Crystal, Space group, System, Functional, "Calculated direct gap Eg,dir [eV]", lab value
β-GaS, -, -, DFT (LDA), 1.709, smallest direct gap 2.92 eV (modulated reflectance at room temperature)
NbSeSBr₂, "P1̄, triclinic", -, HSE06@PBE, 2.190, -
Ge₂Sb₂Se₅, "P3̄m1, trigonal", -, HSE06@PBE, 0.467, -
Ga3AlP2As2, Cm, "(010) surface, 9.8 Å film", DFT-PBEsol, 1.220, -
InAlS3, R-3, -, HSE06@PBE, 2.396, -
ordered GeS₀.₂Se₀.₂Te₀.₆, "Cm, monoclinic", -, DFT (LDA), 0.653, -
Al3P2As, Imm2, "(100) surface, 11.8 Å film", WC, 1.347, -
In₅GaAs₆, "Cm, monoclinic", "(010) surface, film thickness 19.5 Å", DFT (LDA), 0.210, -
CdI2-type SnSe₂, -, "free-standing 2D crystal, 3 ML", HSEsol, 1.537, "bulk SnSe2 (CdI2 type, P-3m1): smallest direct gap 1.97 eV (single crystal, 77 K, allowed direct transitions, optical absorption edge)"
KSbS₂, "C2/c, monoclinic", -, DFT-PBEsol, 1.368, "band gap 1.67 eV (polycrystal, 300 K, database entry flagged as not calculated)"
HfReS₂Te₂, "Imm2, orthorhombic", "(110) surface, film thickness 5.3 Å", DFT-PBE, 0.504, -
CdAs, Pbca, "(001) surface, 8.2 Å film", PBE+D4, 0.737, -